Calculated properties

## Co3RhN [Pm-3m]
DFT-r2SCAN results
largest atomic moment: 1.79 μB
magnetisation: 1.44 T
size of the spin polarisation at Fermi level: 85 %
lead of parallel spins over the best other order: 86.3 meV per magnetic atom

## La2FeO5 [P21/m]
r²SCAN+U results
remark: the magnetic order is undecided
largest atomic moment: 3.42 μB
magnetisation: 0.38 T
size of the spin polarisation at Fermi level: 76 %
lead of parallel spins over the best other order: 1 meV per magnetic atom

## Ag3FeCl6 [P-31c]
r²SCAN+rVV10 results
largest atomic moment: 3.91 μB
magnetisation: 0.00 T
lead of parallel spins over the best other order: -20 meV per magnetic atom

## Ac2NiMnO6 [P4/mmm]
r²SCAN+U results
largest atomic moment: 3.03 μB
magnetisation: 0.48 T
size of the spin polarisation at Fermi level: 100 %
lead of parallel spins over the best other order: 27 meV per magnetic atom

## Mn2CrO6 [P-1]
r²SCAN+U results
largest atomic moment: 2.62 μB
magnetisation: 0.00 T
lead of parallel spins over the best other order: -5 meV per magnetic atom

## Li3FeF6 [C2/m]
DFT-r2SCAN results
largest atomic moment: 4.02 μB
magnetisation: 0.00 T
lead of parallel spins over the best other order: -2 meV per magnetic atom

## KMo2F6 [I4/mmm]
r²SCAN+U results
largest atomic moment: 2.08 μB
magnetisation: 0.00 T
size of the spin polarisation at Fermi level: 0.0 %
lead of parallel spins over the best other order: -22 meV per magnetic atom

## Sr4Co3O9 [Cm]
r²SCAN+U results
largest atomic moment: 2.90 μB
magnetisation: 0.00 T
lead of parallel spins over the best other order: -19 meV per magnetic atom

## Tl3Fe2Br2Cl7 [Cm]
r²SCAN+U+rVV10 results
largest atomic moment: 3.94 μB
magnetisation: 0.00 T
lead of parallel spins over the best other order: -19.6 meV per magnetic atom

## KLaScOsO6 [P1]
DFT-r2SCAN results
largest atomic moment: 1.29 μB
magnetisation: 0.00 T
lead of parallel spins over the best other order: -71 meV per magnetic atom

## GdPt2Al [Pnma]
DFT-r2SCAN results
remark: the magnetic order is undecided
largest atomic moment: 7.07 μB
magnetisation: 0.00 T
size of the spin polarisation at Fermi level: 0.0 %
lead of parallel spins over the best other order: -1 meV per magnetic atom

## ilmenite-type NiMnO3 [R-3]
r²SCAN+rVV10 results
largest atomic moment: 2.41 μB
magnetisation: 0.25 T
lead of parallel spins over the best other order: -120 meV per magnetic atom
observed: ordered moment = 2.2 μB (for Mn, neutron diffraction), saturation magnetisation = 0.126 T (ilmenite, 298 K)

## PbCuF8 [P-1]
DFT-PBE results
largest atomic moment: 0.50 μB
magnetisation: 0.00 T
lead of parallel spins over the best other order: -4 meV per magnetic atom

## CaFe2O5 [C2/c]
DFT-r2SCAN results
largest atomic moment: 3.24 μB
magnetisation: 0.00 T
lead of parallel spins over the best other order: -114 meV per magnetic atom

## LaCu4Mn3O12 [R-3]
DFT-PBE results
largest atomic moment: 2.17 μB
magnetisation: 0.34 T
size of the spin polarisation at Fermi level: 15 %

## K2OsO4 [I4/mmm]
DFT-r2SCAN results
remark: the magnetic order is undecided
largest atomic moment: 0.44 μB
magnetisation: 0.15 T
size of the spin polarisation at Fermi level: 73 %
lead of parallel spins over the best other order: 0.0 meV per magnetic atom

## hexagonal CsNiF3
r²SCAN+U+rVV10 results
remark: the magnetic order is undecided
largest atomic moment: 1.73 μB
magnetisation: 0.27 T
lead of parallel spins over the best other order: 0.0 meV per magnetic atom
observed: ordered moment = 2.26 μB (for Ni, neutron diffraction); CsNiF3 (phase not stated): saturation moment per atom = 0.12 μB (4.2 K, not the form ordering near 2.7 K)

## NaO2 [Immm]
r²SCAN+rVV10 results
remark: the magnetic order is undecided
largest atomic moment: 0.33 μB
magnetisation: 0.31 T
size of the spin polarisation at Fermi level: 100 %
lead of parallel spins over the best other order: 0.2 meV per magnetic atom

## HgTcF6 [P4/m]
DFT-r2SCAN results
largest atomic moment: 1.67 μB
magnetisation: 0.00 T
lead of parallel spins over the best other order: -31 meV per magnetic atom

## FeCr3O4(OH)4 [Cm]
DFT-r2SCAN results
largest atomic moment: 3.78 μB
magnetisation: 0.37 T
lead of parallel spins over the best other order: -87 meV per magnetic atom

## EuAu5 [P6/mmm]
DFT-PBE results
largest atomic moment: 6.80 μB
magnetisation: 0.63 T
size of the spin polarisation at Fermi level: 37 %
lead of parallel spins over the best other order: 5 meV per magnetic atom
observed: ordered moment = 7 μB (single crystal, for Eu, 2 K, saturation magnetisation), net moment = 1.17 μB/atom (at 2 K, by magnetisation measurements, on a single crystal)

## SrAlRuO5 [C2/c]
DFT-r2SCAN results
largest atomic moment: 1.41 μB
magnetisation: 0.00 T
lead of parallel spins over the best other order: -138 meV per magnetic atom

## MnPaF6 [Fm-3m]
r²SCAN+U results
largest atomic moment: 4.27 μB
magnetisation: 0.44 T
lead of parallel spins over the best other order: 5 meV per magnetic atom

## NaMnPt2O6 [Cmmm]
DFT-r2SCAN results
remark: the magnetic order is undecided
largest atomic moment: 2.93 μB
magnetisation: 0.41 T
size of the spin polarisation at Fermi level: 72 %
lead of parallel spins over the best other order: 1.6 meV per magnetic atom